LaPtGe2 [Immm, no. 71]
functional: r2SCAN meta-GGA
average volume per atom: 20.9 Å3/atom

Tl2AlHf(AsO4)3 [P213, no. 198]
functional: r2SCAN meta-GGA
average volume per atom: 14.1 Å3/atom

B2SeS [P213]
functional: HSE06 hybrid DFT
average volume per atom: 12.3 Å3/atom

Si2OS3 [R-3]
functional: r²SCAN+rVV10
average volume per atom: 20.9 Å3/atom

YRuSi3 [I4mm, no. 107]
functional: r2SCAN meta-GGA
average volume per atom: 16.9 Å3/atom

CaN4 [P4/mbm]
functional: r2SCAN meta-GGA
average volume per atom: 12.9 Å3/atom

NaNi3O6 [C2/m, no. 12]
functional: r²SCAN+U
average volume per atom: 11.2 Å3/atom

Pt2AlO6 [P42/mnm, no. 136]
functional: r2SCAN meta-GGA
average volume per atom: 10.2 Å3/atom

Tl4Si2Te5Se [C2, no. 5]
functional: r²SCAN+rVV10
average volume per atom: 35.2 Å3/atom

Ho2PdGe6 [Amm2, no. 38]
functional: r2SCAN meta-GGA
average volume per atom: 19.7 Å3/atom

SrC2 [Cmce, no. 64]
functional: HSE06+D3
average volume per atom: 18.4 Å3/atom
measured: SrC2 (I4/mmm): volume = 19.09 Å³/atom (diffraction)

ZnAlAsS [R3m, no. 160]
functional: HSE06 hybrid DFT
average volume per atom: 21.5 Å3/atom

LiTaCo2 [Fm-3m, no. 225]
functional: r2SCAN meta-GGA
average volume per atom: 12.5 Å3/atom

Sc2CoGa2Al10 [P4/mmm]
functional: DFT (PBEsol)
average volume per atom: 16.2 Å3/atom

SnGeSe2 [R3m, no. 160]
functional: r²SCAN+rVV10
average volume per atom: 25.1 Å3/atom

Ta2Mn3Si [P63/mmc, no. 194]
functional: r2SCAN meta-GGA
average volume per atom: 13.5 Å3/atom